{"formula": "TaO2F", "sg": "Ima2, #46", "case": "vanadium on the Ta site, site fraction 1/8", "experiment": "undoped TaO2F (perovskite-type with empty A site, Pm-3m): band gap 4.1 eV (powder, diffuse reflectance)", "xc": "DD-r2SCANH", "calculated largest spacing between adjacent energy levels near the Fermi level [eV]": 4.312, "calculated energy gap between occupied and unoccupied states [eV]": 4.312}
{"formula": "In3GaAl3P7", "sg": "R3m, #160", "case": "Hg on the In site (HgIn) (site 1 of 3), site fraction 1/9", "xc": "HSE06", "calculated largest spacing between adjacent energy levels near the Fermi level [eV]": 1.444, "calculated energy gap between occupied and unoccupied states [eV]": 0.000}
{"formula": "Pb3HfZr2O9", "sg": "P3m1, #156", "case": "Sr on the Pb site (SrPb) (site 3 of 3), site fraction 1/9", "xc": "DSH", "calculated largest spacing between adjacent energy levels near the Fermi level [eV]": 4.938, "calculated energy gap between occupied and unoccupied states [eV]": 4.938}
{"formula": "ordered Pb2SnS1.5Se1.5", "sg": "Pmm2, #25", "case": "neutral Se monovacancy (VSe) (site 2 of 3), calculated in a cell of 24 atoms", "xc": "HSE06", "remark": "doubtful: the k-mesh, or the interpolation on it, may be too coarse", "calculated largest spacing between adjacent energy levels near the Fermi level [eV]": 0.246, "calculated energy gap between occupied and unoccupied states [eV]": 0.246}
{"formula": "cristobalite-type PNO", "sg": "I212121, #24", "case": "Si on the P site (SiP), site fraction 1/12", "xc": "vdW-DF-C09", "calculated largest spacing between adjacent energy levels near the Fermi level [eV]": 4.914, "calculated energy gap between occupied and unoccupied states [eV]": 0.189}
{"formula": "SnGe4SiN8", "sg": "F-43m", "case": "Ga substituting for Ge, 25% Ga", "xc": "WC", "calculated largest spacing between adjacent energy levels near the Fermi level [eV]": 1.821, "calculated energy gap between occupied and unoccupied states [eV]": 0.000}
{"formula": "YPSe4", "case": "sheet", "xc": "HISS+SOC", "calculated largest spacing between adjacent energy levels near the Fermi level [eV]": 2.678, "calculated energy gap between occupied and unoccupied states [eV]": 2.678}
{"formula": "ordered CdS0.5Se0.5", "sg": "Pm, #6", "xc": "optPBE-vdW", "calculated largest spacing between adjacent energy levels near the Fermi level [eV]": 0.643, "calculated energy gap between occupied and unoccupied states [eV]": 0.643}